[r2SCAN] cubic CrO2 (chromium dioxide) in Pa-3: lowest optical phonon at the zone centre (negative if imaginary) = 227.9 cm⁻¹
[LDA] monoclinic Ag8Ca3Sr in Cm: volume = 22 Å³/atom
[HSE06] CsRb2Ir3S6 in Cm, +1% biaxial strain in the (001) plane: volume = 22 Å³/atom
[DSH] tetragonal GaCuMg2Se4 in I-42m, in the unit cell of Mg2CuGaS4: theoretical smallest direct gap = 3.479 eV
[DD-r²SCANH] orthorhombic SrO2 (strontium peroxide) in Immm, under 7.5 GPa pressure: theoretical band gap = 6.1 eV
[PBEsol] monoclinic RbPF6 (rubidium hexafluorophosphate) in C2/m: density = 2.968 g/cm³, mean distance to the nearest neighbour = 1.788 Å, lattice constant a = 8.911 Å, lattice constant b = 5.814 Å, lattice constant c = 5.933 Å, β of the conventional cell = 123.0 °
[r²SCAN+D3(BJ)] KB2BiO6 in R-3, on the lattice of KB2SbO6: theoretical smallest direct gap = 2.975 eV
[PET-MAD-S 1.6 (machine-learned potential)] trigonal In2B4As3Sb3 in P3m1: volume = 20 Å³/atom
[PBEsol] triclinic Al2K2SeS3 in P1: volume = 31 Å³/atom
[PBEsol] Ga3Al3P2Sb4 in P3m1: formation energy = -0.1 eV/atom
[r2SCAN] hexagonal Ta3C2Si in P63/mmc: theoretical band gap = 0.0 eV
[r2SCAN] fergusonite lutetium niobate in C2/c, +2.4% strain applied along the [100] axis: static dielectric constant = 20; vs experiment: unstrained LuNbO4 (C2/c): static permittivity = 17.4 (ceramic, microwave frequency (GHz))
[PBEsol] tetragonal GaCuBr4 in I-4 (remark: doubtful): hole mass (harmonic mean over directions) = 1.798 m_e
[LDA] Zn3S2Te in I-4m2, +1.2% biaxial strain in the (001) plane: volume = 21 Å³/atom
[r2SCAN] monoclinic AcSr2NaTeSe3 in Pm (remark: doubtful): hole mass (harmonic mean over directions) = 0.713 m_e
[PBEsol] AlAs in Pa-3: lowest optical phonon at the zone centre (negative if imaginary) = 80.63 cm⁻¹
[r²SCAN+rVV10] monoclinic Pb2SrO2I2 in C2/m, (001) biaxial strain, ε_∥ = +3%, ε_⊥ = 0: mean distance to the nearest neighbour = 2.561 Å, shortest distance from I to its first shell of neighbours = 3.260 Å, longest distance from I to its first shell of neighbours = 3.260 Å
[PET-OMat-S (machine-learned potential)] LaHfC in Pmmn: volume = 22 Å³/atom
[PET-OMat-S (machine-learned potential)] orthorhombic Ag4SrBa in Immm: formation energy = -0.3 eV/atom
[r²SCAN+D3(BJ)] tetragonal InLa2Ge in P4/mmm: density of states within about 0.2 eV of the Fermi level = 0.627 states/eV per atom, mean Fermi velocity = 4.093 10⁵ m/s
[r2SCAN] hexagonal NaSe (sodium diselenide) in P-62m: density of states within about 0.4 eV of the Fermi level = 0.360 states/eV per atom
[HSE06] MgIrZn2 in I4/mmm: bulk modulus = 130 GPa
[PBEsol] Hg2Zn2Se3Te in Pm, on the lattice of Cd2Zn2Se3Te (remark: without LO-TO splitting): highest zone-center phonon frequency = 213 cm-1
[PET-OMat-S (machine-learned potential)] Ti3GaB in Pm-3m: lowest optical phonon at the zone centre (negative if imaginary) = 148.6 cm⁻¹
[optB88-vdW] Hf3NbN3 in R3m (remark: doubtful: it includes the strain energy of another functional's geometry): formation energy = -1.6 eV/atom
[PBEsol] V4Pd in Fmmm: theoretical band gap = 0.0 eV
[r2SCAN] rhombohedral PbSrNa2Br6 in R3, in the unit cell of Na2SrPbCl6 (remark: without LO-TO splitting): highest zone-center phonon frequency = 232 cm-1
[B3LYP+SOC] tetragonal In2LaO4I in P4/mmm: volume = 19 Å³/atom
[rVV10] rhombohedral ZrTe2 (zirconium ditelluride) in R-3m, +2.4% strain applied along the [11-20] axis: density of states within about 0.2 eV of the Fermi level = 0.282 states/eV per atom, mean Fermi velocity = 4.347 10⁵ m/s, energy relative to the unstrained cell = 3.086 meV/atom, uniaxial stress, positive in tension = 1.333 GPa
[vdW-DF-C09] scheelite-type calcium molybdate: volume = 13 Å³/atom; vs experiment: volume = 12.98 Å³/atom (diffraction)
[LDA] orthorhombic GaIn3P2Sb2 in Pmm2: theoretical band gap = 0.0 eV
[SevenNet-0 (machine-learned potential)] cubic Sc6SiGeC2 in Fm-3m: shear modulus (Hill average) = 35.31 GPa, Young's modulus (Hill average) = 94.71 GPa, highest zone-centre vibration of the computed cell = 569.3 cm⁻¹, energy of mixing from Sc3SiC and Sc3GeC in the Pm-3m structure = -3.613 meV/atom, Poisson's ratio (Hill average) = 0.341, longitudinal speed of sound in a polycrystal = 6.191 km/s